* NaYS2 (space group R-3m): PET-OMat-S (machine-learned potential) atomic volume 22.9 A^3/atom [lab value: volume 22.49 Å³/atom (302 K, diffraction)]
* Hf₄AgZnAl₄Ga₂ (space group P1̄): PET-OMAD-S (machine-learned potential) atomic volume 16.7 A^3/atom
* YInN₂ (space group P4/nmm): DFT (PBE) atomic volume 14.0 A^3/atom
* In₅P₂As₂Sb (space group I4̄m2): PET-MAD-S 1.6 (machine-learned potential) atomic volume 28.5 A^3/atom
* Zr₂NiPdSn₂ (space group P4̄m2): DFT (PBE) atomic volume 20.6 A^3/atom
* Hf2SnS6 (space group C2/m): r²SCAN+D3(BJ) atomic volume 22.6 A^3/atom
* GaBSbP (space group I212121): PET-OMat-S (machine-learned potential) atomic volume 19.3 A^3/atom
* NaMo3Se3 (space group P63/m): PET-OMAD-S (machine-learned potential) atomic volume 20.5 A^3/atom
* Sn₂SSe₃ (space group Cm): PET-OMat-S+D3(BJ) (machine-learned potential) atomic volume 25.1 A^3/atom
* baddeleyite-type hafnium oxide: MACE-MPA-0 (machine-learned potential) atomic volume 11.8 A^3/atom [lab value: volume 11.53 Å³/atom (diffraction)]
* cubic CuTi₂S₄: SevenNet-0 (machine-learned potential) atomic volume 18.0 A^3/atom [lab value: volume 17.89 Å³/atom (293 K, diffraction)]
* FeNiAl2 (space group Fm-3m): r2SCAN meta-GGA (remark: doubtful) atomic volume 11.7 A^3/atom
* FeCoB₂ (space group Pmn2₁): PET-OMat-S (machine-learned potential) atomic volume 7.9 A^3/atom
* zinc silicon nitride (space group R3m): DFT (PBE) atomic volume 10.8 A^3/atom
* Co₂NiSi₆ (space group I4/mmm): r2SCAN meta-GGA atomic volume 12.6 A^3/atom
* Sn₂SiGeO₈ (space group Pm): SevenNet-0 (machine-learned potential) atomic volume 10.7 A^3/atom
* beta-gallium oxide: PET-OMAD-S (machine-learned potential) atomic volume 10.6 A^3/atom [lab value: volume 10.44 Å³/atom (273 K, diffraction)]
* Mg₂YLu₃ (space group C2): PET-MAD-S 1.6 (machine-learned potential) atomic volume 27.4 A^3/atom
* silver sulfide (space group Cmcm): PET-OMAD-S (machine-learned potential) atomic volume 18.9 A^3/atom [lab value: Ag2S (P21/c): volume 18.95 Å³/atom (diffraction)]
* TaNbC2 (space group Pmm2): DFT (PBE) atomic volume 11.6 A^3/atom
* rocksalt lead selenide: PET-OMAD-S (machine-learned potential) atomic volume 28.4 A^3/atom [lab value: volume 28.71 Å³/atom (diffraction)]
* gold (space group Im3̄m): DFT (PBEsol) atomic volume 17.0 A^3/atom [lab value: Au (Fm-3m): volume 16.88 Å³/atom (293 K, diffraction)]
* MoPt2-type VPt₂: PET-OMAD-S (machine-learned potential) atomic volume 14.2 A^3/atom [lab value: volume 14.39 Å³/atom (diffraction)]
* InGa₂Al₂As₂P₃ (space group Cm): DFT (PBE) atomic volume 22.9 A^3/atom